First-principles data

With PBE, we obtain for a neutral Rh vacancy in LiRh2Si2 (P4/mbm) (30-atom cell, from the pure elements) a ΔEf of 2.36 eV.
With PBEsol, we obtain for a neutral Ag monovacancy (VAg) in MgAg2 (Cmcm) (36-atom cell, Mg-rich) a ΔEf of 0.68 eV.
Calculations on a neutral Sb monovacancy (VSb) in SrHfSb2 (R-3m) (28-atom cell, from the pure elements) with MACE-MPA-0 (machine-learned potential) yield a ΔEf of 2.65 eV.
With PBEsol, we obtain for a neutral Si vacancy (site 3 of 10) in Ge2Si5 (Cm) (42-atom cell, Si-rich) a ΔEf of 3.06 eV.
Calculations on a neutral Ta monovacancy (VTa) (site 1 of 2) in Ta3NbN4 (Cmm2) (32-atom cell, from the pure elements) with SevenNet-l3i5+D3(BJ) (machine-learned potential) yield a ΔEf of 3.82 eV.
Calculations on a neutral Pd vacancy in Pd (Fm-3m) (27-atom cell, from the pure elements) with PET-MAD-S 1.6 (machine-learned potential) yield a ΔEf of 1.56 eV. Measurements on Pd (Fm-3m) find a vacancy formation energy of 1.85 eV (by positron annihilation).
Calculations on a neutral Ca-on-Hf antisite defect (CaHf) in CaMgHf2P4 (P4/mmm) (64-atom cell, from the pure elements) with r2SCAN (remark: doubtful) yield a ΔEf of 0.75 eV.
With PBE, we obtain for a neutral N monovacancy (VN) in willemite-II trisilicon tetranitride (28-atom cell, N-rich) a ΔEf of 5.17 eV.
Calculations on neutral interstitial Te (Te_i) in Hf4TaS6Te4 (P-3m1) (45-atom cell, from the pure elements) with r2SCAN+D3(BJ) yield a ΔEf of 2.95 eV.
Calculations on a neutral Cd-on-Zn antisite (site 1 of 4) in CdZn4S5 (Cm) (30-atom cell, from the pure elements) with MACE-MPA-0+D3(BJ) (machine-learned potential) yield a ΔEf of 0.44 eV.
Calculations on a neutral Rh monovacancy (VRh) in RhCoAl2 (P4/mmm) (32-atom cell, from the pure elements) with rSCAN (remark: doubtful: it includes the strain energy of another functional's geometry) yield a ΔEf of 2.46 eV.
Calculations on a neutral Te monovacancy (VTe) (site 2 of 3) in Mo4S4SeTe3 (P3m1) (36-atom cell, from the pure elements) with optB86b-vdW (remark: doubtful: it includes the strain energy of another functional's geometry) yield a ΔEf of 1.62 eV.